Computed values

r2SCAN gives the (110) surface of zinc-blende ZnS (F-43m) (15.4 Å film) a valence band maximum below the vacuum level of 6.32 eV. As measured, it has an ionisation energy of 7.5 eV ((110) face, photoemission). PET-MAD-S 1.6 (machine-learned potential) gives a neutral Cs interstitial in double perovskite Cs2AgSbCl6 (Fm-3m) (30-atom cell, from the pure elements) a formation energy of -0.22 eV.